First-principles data

With MACE-MPA-0+D3(BJ) (machine-learned potential), we obtain for BiSI (P21/m) (on the lattice of BiSBr) (remark: without LO-TO splitting) a highest zone-center phonon of 266 cm⁻¹. In experiments on BiSI (Pnma), the highest zone-centre phonon is 284 cm⁻¹ (film, Raman).